Computed values

At the r2SCAN+rVV10 level, AlB5P6 [Amm2] (at 2 GPa) shows a volume of 16.3 Å³/atom.

At the PBE+U level, VRbCsF$_{6}$ [Cmcm, no. 63] shows a lattice constant a of 6.163 Å, a lattice constant b of 15.09 Å and a lattice constant c of 7.233 Å.

At the optB88-vdW level, HfSnO$_{3}$ [R-3, no. 148] (biaxially strained by -1.5% in the (0001) plane) shows a calculated band gap of 2.41 eV.

At the PBEsol level, GaSbAs2 [P-4m2] shows a density of 5.172 g/cm³, a mean distance to the nearest neighbour of 2.550 Å, a lattice constant a of 4.083 Å, a lattice constant c of 6.572 Å and a mean distance from the Sb site to its 4 nearest neighbours of 2.785 Å.

According to PBE, cubic strontium titanium oxide has a shear modulus (Hill average) of 108.7 GPa, a Young's modulus (Hill average) of 268.6 GPa, an elastic constant C11 of 312.5 GPa, an elastic constant C12 of 97.52 GPa and an elastic constant C44 of 109.5 GPa. When it is measured, the shear modulus is 116.78 GPa (perovskite, 298 K, Hill average of single-crystal elastic constants, ultrasonic pulse), the Young's modulus is 267 GPa, the C11 is 315.6 GPa (cubic, single crystal, 298 K), the C12 is 102 GPa (cubic perovskite, single crystal, 300 K, resonant ultrasound spectroscopy) and the C44 is 122 GPa (cubic perovskite).

At the PET-MAD-S 1.6 (machine-learned potential) level, InGaAsBi [Pmm2, no. 25] shows a formation energy of -0.17 eV/atom.

At the PBE level, LuYLa$_{2}$O$_{6}$ [Pm, no. 6] (remark: doubtful) shows a hole mass (harmonic mean over directions) of 3.158 m_e.

According to SevenNet-l3i5 (machine-learned potential), ordered CdS$_{0.5}$Se$_{0.5}$ [R3m, no. 160] (biaxially strained by +1.5% in the (0001) plane) has a volume of 28.5 Å³/atom.

According to GFN1-xTB (tight binding), Ga4Al2PAs5 [Cm] (+3% biaxial strain in the (100) plane, other dimensions held) has an energy relative to the unstrained cell of 16.95 meV/atom and a mean in-plane stress, positive in tension of 3.707 GPa.

According to WC, FeRuIn$_{2}$O$_{6}$ [R3, no. 146] has a calculated band gap of 0.00 eV.

According to LDA, Au$_{2}$PbSe$_{4}$ [I4$_{1}$/a, no. 88] has a density of 9.296 g/cm³, a mean distance to the nearest neighbour of 2.543 Å, a lattice constant a of 7.182 Å, a lattice constant c of 12.70 Å and a mean distance from the Pb site to its 8 nearest neighbours of 3.067 Å.

At the PBEsol level, Sn$_{6}$AgCuAu$_{4}$ [P3m1, no. 156] shows a density of states within about 0.4 eV of the Fermi level of 0.339 states/eV per atom.

At the PBE level, Au$_{4}$ScY$_{3}$ [Im-3m, no. 229] (remark: without LO-TO splitting) shows a highest zone-center phonon frequency of 161 cm-1.

At the PBEsol level, ordered Mg$_{0.75}$Zn$_{0.25}$O [R-3m, no. 166] shows a shear modulus (Hill average) of 103.7 GPa, a Young's modulus (Hill average) of 257.7 GPa and an energy relative to the C2/m structure of 3.87 meV/atom.

According to PBE+D3(BJ), Bi3Te2Se [P3m1] (-0.8% biaxial strain in the (0001) plane) (remark: doubtful: the gap is so narrow that the bands may be crossed or inverted) has a calculated band gap of 0.12 eV.

According to MACE-MPA-0 (machine-learned potential), μ-Co$_{7}$Ta$_{6}$ has a lowest optical phonon at the zone centre (negative if imaginary) of 52.51 cm⁻¹.

At the WC level, Al$_{4}$Ir$_{15}$ [P4/mmm, no. 123] shows a density of states within about 0.4 eV of the Fermi level of 0.949 states/eV per atom.

According to PBE, aluminium nitride [Fm-3m, no. 225] (remark: doubtful: it includes the strain energy of another functional's geometry) has an energy relative to the wurtzite structure of 169.9 meV/atom.

According to PBEsol, WTi$_{2}$ [Cmmm, no. 65] has a density of 9.748 g/cm³, a mean distance to the nearest neighbour of 2.709 Å, a lattice constant a of 3.155 Å, a lattice constant b of 13.53 Å, a lattice constant c of 4.462 Å and a mean distance from the Ti site to its 14 nearest neighbours of 2.928 Å.

According to PBEsol, Ag$_{2}$SrAs$_{2}$ [I4/mmm, no. 139] (remark: doubtful: it includes the strain energy of another functional's geometry) has a formation energy of -0.45 eV/atom.

According to rev-vdW-DF2, bcc elemental sodium has a volume of 36.9 Å³/atom. In experiments on it, the volume is 37.71 Å³/atom (5 K, diffraction).

At the LDA level, Si3N2P2 [P21/m] shows a volume of 14.0 Å³/atom.

According to PBE, ZrCoP$_{2}$ [P4/nmm, no. 129] (under uniaxial strain of +3% in the [001] direction, other dimensions fixed) has a calculated band gap of 0.00 eV.

According to PBE0, Mg2Cd2Se3Te [P3m1] has a calculated band gap of 2.50 eV.

At the HSE06@PBE level, a nanosheet of boron nitride shows a calculated band gap of 5.65 eV.

At the GLLB-SC level, Mg$_{2}$CaSb$_{2}$ [P-3m1, no. 164] (uniaxial strain ε = +2.4% along [1-100]) shows a hole mass (harmonic mean over directions) of 0.260 m_e.

At the SCAN level, iron trichloride [Pm-3m, no. 221] (at a pressure of 2 GPa) shows a largest spin moment on one atom of 3.771 μB. As measured, FeCl3 (rhombohedral) at ambient pressure has an ordered moment of 4.3 μB (for Fe, neutron diffraction).

At the PBEsol level, NiCoRuSi$_{6}$ [P3m1, no. 156] (at a pressure of 4.5 GPa) shows a lattice constant a of 3.797 Å, a lattice constant c of 9.475 Å, a density of 5.435 g/cm³, a mean distance to the nearest neighbour of 2.301 Å, a shortest distance from Ni to its first shell of neighbours of 2.316 Å and a longest distance from Ni to its first shell of neighbours of 2.337 Å.

According to PBE+D3(BJ), Bi$_{2}$CuAg$_{5}$ [Pm, no. 6] has a volume of 19.5 Å³/atom.

At the PET-OMAD-S (machine-learned potential) level, TaNb2VC2 [Cm] shows a formation energy of -0.54 eV/atom.

At the PBE level, In$_{6}$AgAu [R-3m, no. 166] shows a volume of 25.1 Å³/atom.

According to PBE, GaAlBi2 [P3m1] (remark: doubtful) has a density of states within about 0.2 eV of the Fermi level of 0.037 states/eV per atom.